Calculated properties

- Zr2NbCN2 in I4mm: DFT-PBE cell volume per atom 11.9 Å³ per atom
- aluminum nitride, pressure: 3 GPa: DFT-PBEsol (remark: without LO-TO splitting) ω_max(Γ) 727 1/cm [measured: AlN (F-43m): highest zone-centre phonon 646 cm⁻¹ (film, infrared spectroscopic ellipsometry)]
- NiPtCu2 in #139: MACE-MPA-0 (machine-learned potential) formation energy from the elements -0.07 eV/atom
- lithium zirconium nitride in #164, under biaxial strain of +1.6% in the (0001) plane, other dimensions fixed: DFT-PBEsol calculated lowest direct bandgap 2.471 eV